| compound | space group | case | lab value | theory | remark | calculated smallest direct gap [eV] |
|---|---|---|---|---|---|---|
| trigonal ordered WSe0.5Te1.5 | P3m1, trigonal | biaxial ε_∥ = -2.4%, (0001) plane | - | LDA (VWN) | - | 1.002 |
| Zn3SSeTe | P3m1 | -1.5% biaxial strain in the (0001) plane | - | LDA | doubtful: the gap is so narrow that the bands may be crossed or inverted | 0.108 |
| monoclinic Al1 B4 N3 P2 | Cm, monoclinic | - | - | r²SCAN | - | 1.958 |
| cubic Mg1 O3 Sn1 | Pm-3m, cubic | - | - | HSE06@PBE | - | 3.499 |
| R-Nb2O5 | C2/m | +2% biaxial strain in the (001) plane | unstrained Nb2O5 (orthorhombic, Pbam): band gap 3.5 eV | HSE06@PBE | doubtful: the result may owe much to the strain of another method's geometry | 4.789 |
| orthorhombic Ge1 O8 Si1 Sn2 | Imm2, orthorhombic | - | - | PBE | - | 1.491 |
| tetragonal S1 Se2 Zn3 | I-4m2, tetragonal | -3% strain along [001], no Poisson relaxation | - | PBE0@PBE | - | 3.444 |
| Hf3GeO8 | Cm | - | - | HSEsol | - | 4.972 |
| S2 Sn1 | - | isolated sheet, strained +0.75% along both in-plane axes | - | PBE0@PBE | - | 3.477 |
| trigonal ordered Hg0.25Zn0.75S | P3m1, trigonal | - | - | HSE06@PBE | - | 1.755 |
| Mo2S3Se | Pmm2 | +3.6% biaxial strain in the (010) plane | - | PBE | - | 0.840 |
| La3ScO6 | R3 | - | - | PBE0 | - | 5.956 |
| hexagonal O2 S1 Sc2 | P63/mmc, hexagonal | under uniaxial strain of +1% in the [1-100] direction | - | PBE | - | 2.753 |
| Li2ZrWO6 | R3 | -1% biaxial strain in the (0001) plane | - | HSE06@PBE | - | 5.125 |
| vacancy-ordered double perovskite Cs2PtCl6 | - | - | optical gap 2.16 eV (powder) | GW (G₀W₀@PBE) | - | 4.368 |
| orthorhombic Ca3 N4 Sr1 Zn2 | Amm2, orthorhombic | +1.5% (001) biaxial strain, out-of-plane dimension fixed | - | HSE06@PBE | - | 1.826 |